{"compound": "ordered Mg0.25Cd0.25Hg0.25Zn0.25S", "space_group": "Pm, No. 6", "method": "GGA-PBEsol", "lattice constant a [Å]": 5.667, "lattice constant b [Å]": 4.007, "lattice constant c [Å]": 8.038, "density [g/cm³]": 4.830, "mean distance to the nearest neighbour [Å]": 2.405, "β of the conventional cell [°]": 90.00}
{"compound": "TlAsF4", "space_group": "C2", "method": "r²SCAN", "remark": "doubtful: two programs disagree under PBEsol", "lattice constant a [Å]": 7.920, "lattice constant b [Å]": 4.745}
{"compound": "GaNb", "space_group": "Cmcm, No. 63", "system": "under biaxial strain of -1.5% in the (010) plane", "method": "r²SCAN", "lattice constant a [Å]": 3.489, "lattice constant b [Å]": 10.04, "lattice constant c [Å]": 3.692, "density [g/cm³]": 8.356, "mean distance to the nearest neighbour [Å]": 2.531, "shortest distance from Nb to its first shell of neighbours [Å]": 2.643}
{"compound": "Ga2NAs", "space_group": "P3m1, No. 156", "method": "r²SCAN", "lattice constant a [Å]": 3.584, "lattice constant c [Å]": 6.000, "density [g/cm³]": 5.681, "mean distance to the nearest neighbour [Å]": 2.092, "shortest distance from As to its first shell of neighbours [Å]": 2.334, "longest distance from As to its first shell of neighbours [Å]": 2.451}
{"compound": "orthorhombic SiS2", "space_group": "Ibam", "system": "-3% uniaxial strain along [100]", "method": "HSE06+D3", "lattice constant a [Å]": 5.398, "lattice constant b [Å]": 10.35, "lattice constant c [Å]": 5.533, "density [g/cm³]": 1.982, "mean distance to the nearest neighbour [Å]": 2.125, "shortest distance from Si to its first shell of neighbours [Å]": 2.125, "expt.": "SiS2 (Ibam): a = 5.564 Å (structure determination, on the paper's own axes); unstrained SiS2 (orthorhombic, Ibam): density = 2.04 g/cm³"}
{"compound": "Pd3Ag2AuO6", "space_group": "P2/m", "method": "r²SCAN", "lattice constant a [Å]": 4.484, "lattice constant b [Å]": 5.391, "lattice constant c [Å]": 6.952, "density [g/cm³]": 8.360, "mean distance to the nearest neighbour [Å]": 2.045, "β of the conventional cell [°]": 101.9}
{"compound": "SrAl2S4", "space_group": "I422", "method": "HSE", "lattice constant a [Å]": 7.499, "lattice constant c [Å]": 5.893, "density [g/cm³]": 2.704, "mean distance to the nearest neighbour [Å]": 2.388, "mean distance from Al to its 4 nearest neighbours [Å]": 2.257}
{"compound": "AlP", "space_group": "P4_2/mnm, No. 136", "system": "[001] axis strained uniaxially by +1.5%", "method": "r²SCAN", "lattice constant a [Å]": 6.603, "lattice constant c [Å]": 3.951, "density [g/cm³]": 2.235, "mean distance to the nearest neighbour [Å]": 2.364, "shortest distance from P to its first shell of neighbours [Å]": 2.364, "longest distance from P to its first shell of neighbours [Å]": 2.386, "expt.": "unstrained AlP (F-43m): density = 2.42 g/cm³"}